Calculated properties

We ran DFT (LDA) on MgCdZnCuO4 (Pm) and found that its net spin moment is 0.12 Bohr magnetons per atom. We ran DFT (LDA) on CoAgAl<sub>2</sub> (P4/mmm) and found that its net spin moment is 0.08 Bohr magnetons per atom. We ran DFT-PBEsol on a (001)-cut slab of RhCo (about 8 Å thick ({10-11} on the underlying hexagonal axes)) and found that its net spin moment is 1.24 Bohr magnetons per atom. When a (110)-cut slab of CoFe (about 10 Å thick, with Ga for the outermost Fe) is calculated with DFT-PBE, the net spin moment is 1.51 Bohr magnetons per atom. When the (10-10) surface of Ti2CrN3 (P-3m1) (10.3 Å film) is calculated with DFT-PBEsol, the net spin moment is 0.24 Bohr magnetons per atom. We ran DFT-PBE on HfV2TiO8 (Cmm2) and found that its net spin moment is 0.17 Bohr magnetons per atom. When a (11-20)-oriented surface of CdNiO<sub>2</sub> (P3m1) (8.1 Å film) is calculated with DFT (LDA), the net spin moment is 0.49 Bohr magnetons per atom. We ran DFT-PBE on a (001)-oriented surface of tetragonal dimanganese arsenide (P4/nmm) (6.3 Å film) (remark: doubtful) and found that its net spin moment is 1.81 Bohr magnetons per atom. We ran DFT-PBEsol on the (010) surface of Li2FeCoO4 (C2/m) (5.6 Å film) and found that its net spin moment is 0.62 Bohr magnetons per atom. We ran DFT-PBEsol on the (110) surface of L10 FePt (P4/mmm) (11.4 Å film) and found that its net spin moment is 1.64 Bohr magnetons per atom. We ran DFT (r2SCAN) on SrCo<sub>2</sub>As<sub>2</sub> (I4/mmm) and found that its net spin moment is 0.27 Bohr magnetons per atom. Experiment gives Fe0.333Co0.333Ni0.333 (alloy, Fm-3m) a saturation moment per atom of 1.702 μB (5 K, SQUID magnetometry). When FeCoNi (I4mm) is calculated with DFT (LDA), the net spin moment is 1.57 Bohr magnetons per atom. When a (110)-oriented surface of B2 iron rhodium (6.3 Å film) is calculated with DFT (LDA), the net spin moment is 2.06 Bohr magnetons per atom. We ran DFT-PBEsol on a (100)-oriented surface of PdNi<sub>5</sub> (C2/m) (15.1 Å film) and found that its net spin moment is 0.63 Bohr magnetons per atom. When NiIr<sub>3</sub> (Pm-3m) is calculated with DFT-PBEsol, the net spin moment is 0.35 Bohr magnetons per atom. When a (0001)-oriented surface of Fe<sub>2</sub>Ni (P-3m1) (12.1 Å film) is calculated with revPBE, the net spin moment is 2.02 Bohr magnetons per atom.